- NbSSe, atomically thin sheet, +0.5% in-plane biaxial strain: DFT (PBEsol) DOS near E_F (about ±0.2 eV) 0.898 states/eV per atom, E(ε) − E(0) 0.562 meV atom⁻¹, mean normal membrane stress (tension positive) 0.683 N/m
- HfPtSe2Te2 (P2/m): DFT (PBEsol) (remark: doubtful) DOS near E_F (about ±0.2 eV) 0.320 states/eV per atom
- Sr2MnReO6 (Fm-3m): vdW-DF-C09 (remark: doubtful) DOS near E_F (about ±0.2 eV) 0.364 states/eV per atom, degree of spin polarisation around E_F -13.03 %, max. atomic spin moment m_s 2.871 μ_B
- CrMnP2S6 (C2), +1% equibiaxial strain in (001): rev-vdW-DF2 (remark: doubtful: the average over energy may be far from the value at the Fermi level itself, and can even change the other way) DOS near E_F (about ±0.2 eV) 0.228 states/eV per atom, degree of spin polarisation around E_F -83.16 %
- rock salt BiSe: r2SCAN meta-GGA DOS near E_F (about ±0.2 eV) 0.744 states/eV per atom, average Fermi velocity 9.999 10⁵ m/s, elastic tensor component C11 113.7 GPa, elastic tensor component C12 35.16 GPa, elastic tensor component C44 -10.10 GPa
- CuGaOSe (R3m): DFT (PBEsol) DOS near E_F (about ±0.2 eV) 0.394 states/eV per atom, average Fermi velocity 3.047 10⁵ m/s
- cubic perovskite CaMoO3 (Pm-3m): DFT (PBEsol) (remark: doubtful) DOS near E_F (about ±0.2 eV) 0.342 states/eV per atom
- PtPdSi (P-62m), -1.5% equibiaxial strain in (0001): DFT (PBEsol) DOS near E_F (about ±0.2 eV) 0.196 states/eV per atom
- Ti2Ag (I4/mmm): DFT (PBEsol) DOS near E_F (about ±0.2 eV) 0.760 states/eV per atom, average Fermi velocity 3.243 10⁵ m/s
- Co3Cu4Pt (P3m1), +2.4% biaxial (0001) strain at constant perpendicular cell length: DFT (PBEsol) DOS near E_F (about ±0.2 eV) 0.675 states/eV per atom, degree of spin polarisation around E_F -49.78 %, max. atomic spin moment m_s 1.678 μ_B, E(ε) − E(0) 19.38 meV atom⁻¹, avg. in-plane stress (+ = tension) 10.38 GPa
- ZrSiGe2 (P3m1): DFT (PBE) DOS near E_F (about ±0.2 eV) 0.411 states/eV per atom, average Fermi velocity 2.021 10⁵ m/s
- TaSi2 (I4/mmm): optB88-vdW DOS near E_F (about ±0.2 eV) 0.284 states/eV per atom
- Hf2CN (R-3m): DFT (PBEsol) DOS near E_F (about ±0.2 eV) 0.229 states/eV per atom, average Fermi velocity 8.879 10⁵ m/s
- RuCoNiGe6 (P3m1): r2SCAN meta-GGA DOS near E_F (about ±0.2 eV) 0.399 states/eV per atom
- NiPS3 (C2/m), +3.6% axial strain in the [010] direction: DFT-LDA (remark: not the ground state) DOS near E_F (about ±0.2 eV) 0.642 states/eV per atom, max. atomic spin moment m_s 0.000 μ_B; vs experiment: unstrained NiPS3 (monoclinic layered honeycomb, C2/m): ordered moment 1.05 μB (for Ni, quoted from earlier experiment)
- TaPbS2 (P6_3/mmc): SCAN (remark: doubtful) DOS near E_F (about ±0.2 eV) 0.362 states/eV per atom
- Fe3Ag3Ga2 (Pmmm), +2.25% shear strain between [010] and [001]: DFT (PBE) DOS near E_F (about ±0.2 eV) 0.727 states/eV per atom, degree of spin polarisation around E_F -44.32 %, max. atomic spin moment m_s 2.597 μ_B, E(ε) − E(0) 1.376 meV atom⁻¹, τ_shear 1.342 GPa
- Pt6TiSi2 (P-6), at 9 GPa: DFT (PBE) DOS near E_F (about ±0.2 eV) 0.219 states/eV per atom
- LiCo3O4 (Cmmm), P = 20 GPa: DFT-LDA DOS near E_F (about ±0.2 eV) 0.455 states/eV per atom, degree of spin polarisation around E_F -4.86 %, max. atomic spin moment m_s 0.274 μ_B
- AuSn8Sb (C222): DFT (PBEsol) DOS near E_F (about ±0.2 eV) 0.498 states/eV per atom
- Ni3Sn2Sb2 (C2/m): r2SCAN meta-GGA DOS near E_F (about ±0.2 eV) 0.397 states/eV per atom
- Ag2Cu3NiSn2 (Amm2), -2% equibiaxial strain in (001): DFT (PBE) DOS near E_F (about ±0.2 eV) 0.372 states/eV per atom
- Ni2In2SnSb (P-4m2), cell parameters taken from Au2In2SnSb: DFT (PBE) DOS near E_F (about ±0.2 eV) 0.581 states/eV per atom
- CoAuSi2 (Pmn2_1), -3.6% axial strain in the [100] direction: DFT (PBE) DOS near E_F (about ±0.2 eV) 0.375 states/eV per atom, E(ε) − E(0) 5.950 meV atom⁻¹, longitudinal stress in uniaxial tension (+) or compression (−) -3.337 GPa
- Ir3Pt (Imm2): DFT (PBE) DOS near E_F (about ±0.2 eV) 1.382 states/eV per atom, average Fermi velocity 3.554 10⁵ m/s
- Ge2BiGaSe5 (P3m1): LDA (VWN) DOS near E_F (about ±0.2 eV) 0.326 states/eV per atom
- Co2TiAl4 (Cm), -1.5% uniaxial strain along [001]: DFT (PBEsol) DOS near E_F (about ±0.2 eV) 0.683 states/eV per atom, E(ε) − E(0) 1.235 meV atom⁻¹, longitudinal stress in uniaxial tension (+) or compression (−) -1.666 GPa
- YAl2Si2 (P-3m1): WC DOS near E_F (about ±0.2 eV) 0.326 states/eV per atom
- Ga3P2Sb (P3m1): DFT (PBEsol) DOS near E_F (about ±0.2 eV) 0.034 states/eV per atom
- HfTi2N3 (I4/mmm), +1.2% equibiaxial strain in (100): DFT (PBEsol) DOS near E_F (about ±0.2 eV) 0.366 states/eV per atom, E(ε) − E(0) 4.778 meV atom⁻¹, avg. in-plane stress (+ = tension) 6.447 GPa
- CoNiIn (P3m1), +3% biaxial (0001) strain at constant perpendicular cell length: DFT-LDA DOS near E_F (about ±0.2 eV) 1.222 states/eV per atom, degree of spin polarisation around E_F -53.96 %, max. atomic spin moment m_s 1.121 μ_B
- KLaCr2O6 (P4/mmm): r2SCAN meta-GGA DOS near E_F (about ±0.2 eV) 0.392 states/eV per atom, max. atomic spin moment m_s 1.685 μ_B